DFT results

Crystal & Space group & Case & Method & Remark & Result & experiment \\
\hline
Na2CN2 & C2/m & -1% biaxial strain in the (001) plane & PET-OMat-S (machine-learned potential) & - & cell volume per atom 13.2 A^3/atom & - \\
Ti3Ru3Si2Ge & P-6 & - & DFT-LDA & - & calculated band gap Eg 0.00 eV & - \\
GeS2 & P42/nmc & +2% uniaxial strain along [001] & PET-MAD-S 1.6+D3(BJ) (machine-learned potential) & - & cell volume per atom 22.8 A^3/atom & unstrained GeS2 (I-42d): volume = 22.88 Å³/atom (diffraction) \\
rock-salt ZrN & - & - & DFT-LDA & - & cell volume per atom 11.5 A^3/atom & volume = 11.99 Å³/atom (diffraction) \\
V3MoC4 & Imma & - & MACE-MPA-0 (machine-learned potential) & - & E_form -0.29 eV atom⁻¹ & - \\
BaSrHgPb & F-43m & - & BEEF-vdW & - & longitudinal sound speed in the polycrystalline material 2.593 km s⁻¹; S-wave velocity of the polycrystalline material 1.567 km s⁻¹; θD from the mean sound velocity 154.1 K & - \\
ZrGaMg2 & I4/mmm & - & RPA@r²SCAN & - & E_form -0.12 eV atom⁻¹ & - \\
ordered GeS1.5Se0.5 & Cm & - & r²SCAN+D3(BJ) & - & E_form -0.39 eV atom⁻¹ & - \\
Cd2HgZnSe4 & Imm2 & - & Stillinger-Weber (force field) & - & shear modulus (VRH average) 27.91 GPa; aggregate Young's modulus Y (VRH) 71.96 GPa; max. Γ phonon freq. (computed cell) 301.2 1/cm; configurational energy (Amm2 ordering taken as zero) -0.876 meV per atom; isotropic Poisson ratio (VRH) 0.289; longitudinal sound speed in the polycrystalline material 3.858 km s⁻¹ & - \\
CCl3F3Ge & C2/m & +3% strain along the [100] axis, no transverse cell relaxation & r²SCAN+rVV10+SOC & - & calculated Eg (direct) 5.208 eV & - \\
InCrGaF6 & C2 & - & HSE06 hybrid DFT & - & total magnetic moment per atom 0.44 μB/atom & - \\
InGa2Sc3N6 & Amm2 & - & DFT (PBEsol) & - & cell volume per atom 12.7 A^3/atom & - \\
Ti3NbAl12 & Im-3m & - & HSE06 hybrid DFT & doubtful: it includes the strain energy of another functional's geometry & E_form -0.39 eV atom⁻¹ & - \\
Mg4In4Sn & Cm & - & OFR2 & doubtful: it includes the strain energy of another functional's geometry & E_form -0.07 eV atom⁻¹ & - \\
PbZrN2 & I-42d & in the BaZrN2 lattice & HSE06 hybrid DFT & - & calculated band gap Eg 1.43 eV & - \\
Fe3Co4Sn & P4/mmm & - & LDA (VWN) & - & total magnetic moment per atom 1.74 μB/atom & - \\
Nb2CrN3 & I4/mmm & - & DFT (PBEsol) & - & average DOS within approximately ±0.2 eV of the Fermi level 0.499 states/eV per atom; spin polarization around the Fermi energy 9.51 %; maximum site-projected spin moment 2.478 Bohr magnetons & - \\
PPbF7 & P-1 & - & HSE06+BSE & - & binding energy of the lowest zero-momentum exciton 1.433 eV; EX (lowest bright state) 5.853 eV; index of refraction at 589 nm (excitons included) 1.673 & - \\
MoWN4 & P-6m2 & - & HSE06 hybrid DFT & - & calculated band gap Eg 1.29 eV & - \\
Ga4Al4TeSe7 & P3m1 & - & TASK & - & mh* (harmonic average over directions) 0.287 m_e & - \\
ordered Ta0.3Nb0.7 & C2/m & - & SevenNet-l3i5 (machine-learned potential) & - & E_form -0.01 eV atom⁻¹ & - \\
ordered Sn0.125Ge0.25Si0.625 & Pmm2 & - & DFT (PBEsol) & doubtful: the gap is so narrow that the bands may be inverted & mh* (harmonic average over directions) 0.155 m_e & - \\
VNiGe & P4/nmm & - & r2SCAN meta-GGA & - & average DOS within approximately ±0.2 eV of the Fermi level 0.975 states/eV per atom & - \\
Pb5SnS6 & C2/m & - & LC-ωPBE & - & calculated Eg (direct) 4.535 eV & - \\